Calculated properties

rhombohedral AlFe3O6 (R3, rhombohedral) was studied in PBEsol, where its formation energy equals -1.74 eV/atom.
Experimentally, unstrained Co0.75Mn0.25 (alloy, Fm-3m) has an ordered moment of 0.6 μB (for Co, average moment). Within r2SCAN+rVV10, tetragonal MnCo3 (P4/mmm, tetragonal) (+2% biaxial strain parallel to (001), zero out-of-plane strain) is found to have a density of states within about 0.2 eV of the Fermi level of 0.760 states/eV per atom, a mean Fermi velocity of 2.905 10⁵ m/s, a spin polarisation near the Fermi level of -61.67 % and a largest spin moment on one atom of 3.412 μB.
As measured, CaF2 (fluorite, Fm-3m) has a highest zone-centre phonon of 320 cm⁻¹ (Raman spectroscopy). Within PBEsol, tetragonal calcium fluoride (CaF2) (P42/mnm, tetragonal) (remark: without LO-TO splitting) is found to have a highest zone-center phonon frequency of 427 cm-1.
Within r²SCAN, monoclinic ordered Ta0.4Nb0.6P (C2/m, monoclinic) (keeping the Ta2Nb3As5 lattice) is found to have a density of states within about 0.2 eV of the Fermi level of 0.753 states/eV per atom.
Within PBE+D3(BJ), trigonal ordered Hf0.2Ti0.8Se2 (P-3m1, trigonal) (under biaxial strain of -1.2% in the (0001) plane) is found to have a volume of 20.8 Å³/atom.
Within r²SCAN, rhombohedral BaAl2ZrO6 (R32, rhombohedral) is found to have a density of 5.794 g/cm³, a mean distance to the nearest neighbour of 1.996 Å, a lattice constant a of 5.345 Å, a lattice constant c of 13.15 Å and a mean distance from the Zr site to its 3 nearest neighbours of 2.071 Å.
Within LDA, monoclinic manganese(II) chloride (MnCl2) (C2/m, monoclinic) (under biaxial strain of +2.4% in the (001) plane) is found to have a largest spin moment on one atom of 4.277 μB, an energy relative to the unstrained cell of 5.718 meV/atom and a mean in-plane stress, positive in tension of 1.827 GPa.
NaAgLi2H8N4 (C2) (+1.2% uniaxial strain along [001]) was studied in GLLB-SC, where its theoretical band gap equals 4.49 eV.